First-principles data

1. scheelite-type rubidium perrhenate, +3% biaxial strain in the (100) plane, other dimensions held: PBEsol wavenumber of the lowest-lying optical phonon at the Brillouin zone centre (negative if imaginary) 37.59 cm⁻¹, average ε_∞ 2.557, polarization-averaged long-wavelength refractive index 1.599
2. L10 CoPt [P4/mmm]: PBEsol+SOC magnetization M 1.08 Bohr magnetons per atom; vs lab value: net moment 1.2 μB/atom
3. Cs2AgBiBr6 (cesium silver bismuth bromide) [Fm-3m, #225], at 1.5 GPa: LDA average volume per atom 32.0 A^3/atom
4. BaLaFeTaO6 [Cm, #8]: r2SCAN D_calc 7.624 g/cm3, conventional unit-cell parameter β 125.6 degrees, average Ta-site bond length (6 nearest neighbors) 1.998 Å
5. MnZnF4 [C2/c, #15]: PET-OMat-S (machine-learned potential) wavenumber of the lowest-lying optical phonon at the Brillouin zone centre (negative if imaginary) -46.81 cm⁻¹
6. Hf2TiCrN4 [P2/m]: r2SCAN magnetization M 0.25 Bohr magnetons per atom
7. HfSn3O8 [P2], at 3 GPa: r2SCAN direction-averaged hole mass m_h (harmonic mean) 2.387 m_e
8. HoSb2O4I [P4/mmm]: mBEEF direction-averaged hole mass m_h (harmonic mean) 0.823 m_e, maximum local spin moment 3.825 μB
9. C28H30O2S2 [P-1], at 3 GPa: r2SCAN+D3(BJ) wavenumber of the lowest-lying optical phonon at the Brillouin zone centre (negative if imaginary) 48.99 cm⁻¹
10. Mg3Y3AuSi2 [P-62m, #189]: PET-MAD-S 1.6 (machine-learned potential) elastic constant C44 65.31 GPa, Hill-averaged Poisson ratio 0.211, longitudinal sound speed in the polycrystalline material 5.190 km s⁻¹, shear sound speed (polycrystalline) 3.142 km s⁻¹, elastic Debye temperature θ_D 370.6 K
11. SnReS4 [C2/m, #12], at 4 GPa: HSE06 magnetization M 0.26 Bohr magnetons per atom
12. V2Cr3 [I4/mmm, #139]: r2SCAN calculated E_g 0.00 eV